Simulation summary

A-site-ordered perovskite YCr4Cu3O12
functional: r²SCAN
remark: doubtful
a-axis lattice constant: 7.243 Å

wolframite indium tantalate
functional: r²SCAN
a-axis lattice constant: 4.842 Å
cell length b: 5.799 Å
cell length c: 5.168 Å
experiment: a = 4.826, b = 5.775, c = 5.155 Å (wolframite, powder XRD, on the paper's own axes)

BaAg2SnS3Se (space group P1), manganese incorporated on the silver sublattice (Mn_Ag) (site 2 of 2), 1 in every 8 substituted
functional: r²SCAN
a-axis lattice constant: 6.437 Å
cell length b: 6.516 Å
cell length c: 6.582 Å
mean dopant–neighbour distance over the 5 closest atoms: 2.665 Å
ΔV/V (per-atom volumes): -0.515 %

Ta2Si (ditantalum silicide) (space group I4/mcm), magnesium incorporated on the silicon sublattice (Mg_Si), 25% Mg-doped
functional: r²SCAN
a-axis lattice constant: 6.244 Å
cell length c: 5.087 Å
mean dopant–neighbour distance over the 10 closest atoms: 2.702 Å
ΔV/V (per-atom volumes): 3.228 %

La2Ni3AlGe4 (space group C222), indium incorporated on the germanium sublattice (In_Ge) (site 1 of 3), 1 in every 12 substituted
functional: r²SCAN
a-axis lattice constant: 5.908 Å
cell length b: 5.906 Å
cell length c: 10.27 Å
mean dopant–neighbour distance over the 4 closest atoms: 2.549 Å
ΔV/V (per-atom volumes): 1.398 %

ordered Zr0.5Ti0.5Te2 (space group P2/m), copper incorporated on the titanium sublattice (Cu_Ti), 1 in every 4 substituted
functional: r2SCAN+D3(BJ)
a-axis lattice constant: 6.530 Å
cell length b: 3.892 Å
cell length c: 6.768 Å
mean dopant–neighbour distance over the 6 closest atoms: 2.788 Å
ΔV/V (per-atom volumes): -0.792 %

ordered GaP0.875As0.125 (space group Fmm2)
functional: r²SCAN
a-axis lattice constant: 7.748 Å
cell length b: 15.49 Å
cell length c: 10.95 Å

TiTa5Al2C4 (space group P3m1), hafnium incorporated on the titanium sublattice (Hf_Ti), 1 in every 4 substituted
functional: r²SCAN
a-axis lattice constant: 3.105 Å
cell length c: 19.04 Å
mean dopant–neighbour distance over the 3 closest atoms: 2.194 Å
ΔV/V (per-atom volumes): 0.752 %